DFT results

HSE06+D3 run on zinc-blende HgSe [F4̄3m, No. 216] finished: G (polycrystalline average) = 14.8 GPa, polycrystalline Young's modulus E = 40.9 GPa, ν (polycrystalline) = 0.382, elastic constant C11 = 68.1 GPa, elastic constant C12 = 52.7 GPa, elastic constant C13 = 52.7 GPa [experiment: shear modulus 14.8 GPa (isotropic average of measured elastic constants), Poisson's ratio 0.361 (isotropic average of measured elastic constants), C11 61 GPa (cubic), C12 51.05 GPa (0 K, 10 MHz ultrasonic pulse-echo)]
r²SCAN run on YCo₃B₂ [P6/mmm, No. 191] (remark: in its own antiferromagnetic order) finished: total magnetic moment per atom = 0.00 μB/atom
r2SCAN+D4 run on CuFeS₂ [I4̄2d, No. 122] finished: P-wave velocity = 5.32 km/s, shear sound velocity = 2.48 km/s, Debye temperature (ΘD) = 317 K [experiment: longitudinal speed of sound 4.72 km/s (tetragonal chalcopyrite, ceramic, 300 K, ultrasonic 5 MHz transducer), transverse speed of sound 2.536 km/s (tetragonal chalcopyrite, ceramic, 300 K, ultrasonic 5 MHz transducer), Debye temperature 294 K (chalcopyrite)]
r2SCAN0 run on rock-salt PbTe [Fm3̄m, No. 225] (remark: negative for an imaginary frequency, so the structure is unstable in this method) finished: zone-center transverse-optic mode frequency ωTO = -28.0 1/cm [experiment: zone-centre TO phonon 32 cm⁻¹]
SCAN run on orthorhombic CsPbBr₃ finished: volume per atom = 40.0 A^3/atom [experiment: volume 39.66 Å³/atom (293 K, diffraction)]
revPBE run on AuGa₂ [Fm3̄m, No. 225] finished: bulk modulus B0 = 62 GPa
MS2 run on olivine-type BeAl₂O₄ finished: elastic constant C33 = 525 GPa, elastic constant C44 = 147 GPa, elastic constant C66 = 147 GPa
HSE06+D3 run on monoclinic Ga₂O₃ finished: ΔHf = -2.02 eV atom⁻¹ [experiment: formation enthalpy -260.3 kcal/mol (β, 298 K)]
HSEsol run on spinel Sn₃N₄ [Fd3̄m, No. 227] finished: bulk modulus B0 = 208 GPa [experiment: bulk modulus 149 GPa (γ, spinel, equation of state)]
PBE0 run on BaDy₂CuO₅ [Pnma, No. 62] finished: ΔHf = -2.86 eV atom⁻¹
B3LYP run on corundum-type V₂O₃ finished: G (polycrystalline average) = 93.6 GPa, polycrystalline Young's modulus E = 245 GPa, ν (polycrystalline) = 0.309, elastic constant C11 = 341 GPa, elastic constant C12 = 146 GPa, elastic constant C13 = 152 GPa [experiment: shear modulus 81.2 GPa (α-Al2O3 type (trigonal), single crystal, 298 K, Hill average, ultrasonic pulse), Poisson's ratio 0.294 (α-Al2O3 type (trigonal), single crystal, 298 K, Hill average, ultrasonic pulse), C11 216 GPa (trigonal, single crystal, 293 K, ultrasonic), C12 71.5 GPa (high-temperature metallic phase, 298 K), C13 150 GPa (high-temperature metallic phase, 273 K)]
r2SCAN+rVV10 run on geikielite (MgTiO₃) finished: G (polycrystalline average) = 96.6 GPa, polycrystalline Young's modulus E = 246 GPa, ν (polycrystalline) = 0.275, elastic constant C11 = 350 GPa, elastic constant C12 = 149 GPa, elastic constant C13 = 95.3 GPa
optB86b-vdW run on La3LuSe6 [Pnnm] finished: calculated bandgap energy = 0.38 eV [experiment: band gap 1.26 eV (powder, diffuse reflectance)]
PBE0 run on 2H-WSe₂ finished: calculated minimum direct band gap = 2.64 eV [experiment: smallest direct gap 1.78 eV (2H, single crystal, 117 K, A exciton series limit, n = 2 to 5, thickness above 200 nm, exciton absorption series)]
revPBE run on SrMgSnSe4 [Fdd2] finished: volume per atom = 31.0 A^3/atom [experiment: volume 28.47 Å³/atom (293 K, diffraction)]
PBE0 run on monoclinic CrCl₃ finished: calculated bandgap energy = 4.80 eV [experiment: optical gap 3.1 eV (monoclinic layered, optical transmission)]
r²SCAN run on rutile CrO₂ [P4₂/mnm, No. 136] finished: Cr spin magnetic moment ms = 1.83 μB
BEEF-vdW run on FeB-type MnB [Pnma, No. 62] finished: a-axis lattice constant = 5.473 Å, unit-cell parameter b = 2.979 Å, cell length c = 4.128 Å [experiment: a = 5.539, b = 2.962, c = 4.127 Å (single crystal, 295 K, single-crystal X-ray diffraction, on the paper's own axes)]
RPBE run on zircon-type YPO₄ finished: a-axis lattice constant = 7.069 Å, cell length c = 6.082 Å [experiment: a = 6.882, c = 6.018 Å (diffraction)]
BLYP run on YVO₄ [I4₁/amd, No. 141] finished: high-frequency dielectric constant ε∞ = 4.14
rVV10 run on BaFe₂Se₃ [Pnma, No. 62] finished: Fe spin magnetic moment ms = 2.37 μB [experiment: ordered moment 2.8 μB (orthorhombic Pnma, powder, for Fe, neutron scattering)]
optB86b-vdW run on defect chalcopyrite ZnGa₂S₄ finished: a-axis lattice constant = 5.293 Å, cell length c = 10.401 Å [experiment: a = 5.27, c = 10.4 Å]
vdW-DF3-opt2 run on EuIr2Si2 [I4/mmm] finished: volume per atom = 17.0 A^3/atom [experiment: volume 16.78 Å³/atom (diffraction)]
r²SCAN run on BaTe₄O₉ [C2/c, No. 15] finished: static relative permittivity = 18.0 [experiment: BaTe4O9 (monoclinic): static permittivity 17.5 (ceramic, microwave)]